{"compound": "wolframite-type NiWO4", "measured": "formation enthalpy = -1127 kJ/mol, or -1.947 eV/atom", "method": "TPSS", "remark": "not the ground state; doubtful: it includes the strain energy of another functional's geometry", "ΔE_f [eV per atom]": -1.65}
{"compound": "Y3ScO", "space_group": "Pm-3m", "method": "HSE06", "ΔE_f [eV per atom]": -1.12}
{"compound": "MgHgSnPbP4", "space_group": "I-4", "method": "PBEsol+D3(BJ)", "ΔE_f [eV per atom]": 0.02}
{"compound": "NaFeO3", "space_group": "R-3c", "method": "r²SCAN", "remark": "not the ground state", "ΔE_f [eV per atom]": -1.32}
{"compound": "InTe", "space_group": "Fmm2", "measured": "InTe (I4/mcm): formation enthalpy = -17.2 kcal/mol (298 K)", "method": "optPBE-vdW", "ΔE_f [eV per atom]": -0.33}
{"compound": "CaMgLaAg", "space_group": "P4mm", "method": "PBEsol", "ΔE_f [eV per atom]": -0.17}
{"compound": "Ag9Cu", "space_group": "P4/mmm", "method": "HSE06", "ΔE_f [eV per atom]": 0.02}
{"compound": "InB3SbAs3", "space_group": "Pm", "method": "r²SCAN", "ΔE_f [eV per atom]": 0.16}
{"compound": "CsNa2CuO2", "space_group": "I4/mmm", "method": "AM05", "ΔE_f [eV per atom]": -1.12}
{"compound": "SrCa2Ga", "space_group": "P4mm", "method": "LDA", "ΔE_f [eV per atom]": -0.22}
{"compound": "MgB2C2", "space_group": "Pnnm", "method": "HSE06", "remark": "doubtful: it includes the strain energy of another functional's geometry", "ΔE_f [eV per atom]": -0.20}
{"compound": "Nb3Pd", "space_group": "Pm-3n", "method": "HSE06", "remark": "doubtful: it includes the strain energy of another functional's geometry", "ΔE_f [eV per atom]": -0.21}
{"compound": "MgCdSeS", "space_group": "Cc", "method": "r²SCAN", "ΔE_f [eV per atom]": -1.18}
{"compound": "Ga5Sb3Se3", "space_group": "Pmm2", "method": "r²SCAN-L", "ΔE_f [eV per atom]": -0.39}
{"compound": "CsLiCdSe2", "space_group": "I-4m2", "method": "WC", "remark": "doubtful: it includes the strain energy of another functional's geometry", "ΔE_f [eV per atom]": -1.06}
{"compound": "YCd2", "space_group": "P6/mmm", "method": "PET-OMAD-S (machine-learned potential)", "ΔE_f [eV per atom]": -0.39}